PBE+D3(BJ) gives Hf₄SSe₅Te₂ (space group P3m1) a formation enthalpy of -1.24 eV atom⁻¹.
GLLB-SC gives Cd3ZnSe4 (space group Cm) a reciprocal of the direction-averaged inverse hole effective mass of 0.293 m₀.
SevenNet-l3i5 (machine-learned potential) predicts that t-zirconium(IV) oxide has an atomic volume of 11.7 Å^3/atom. As measured, it has a volume of 11.13 Å³/atom (diffraction).
PBE+D3(BJ) predicts that trigonal Te (space group P3121) has an atomic volume of 32.0 Å^3/atom. As measured, Te (P3121) has a volume of 33.99 Å³/atom (diffraction).
optB88-vdW predicts that 1T-HfSe2 (space group P-3m1) has an elastic constant C33 of 37.76 GPa and an elastic constant C44 of 9.77 GPa.
PBEsol gives TaC (tantalum(IV) carbide) (space group P3m1) (P = 2 GPa) a cell length a of 3.391 Å, a c-axis lattice parameter of 27.33 Å, a mass density of 11.77 g/cm3, an average distance from each atom to its closest neighbor of 2.061 Å, a minimum distance from C to its nearest neighbors of 2.047 Å and a distance from carbon to the furthest atom in its first coordination sphere of 2.083 Å. When TaC (Fm-3m) at ambient pressure is measured, the density is 14.48 g/cm³ (theoretical (fully dense)).
PBEsol predicts that a sheet of SnSSe (remark: doubtful) has a valence band maximum below the vacuum level of 6.31 eV.
PBEsol predicts that Y₂Al₃N₅ (space group I4/mmm) has a minimum optical phonon frequency ω_min at the Γ point (imaginary modes negative) of -267.4 cm-1.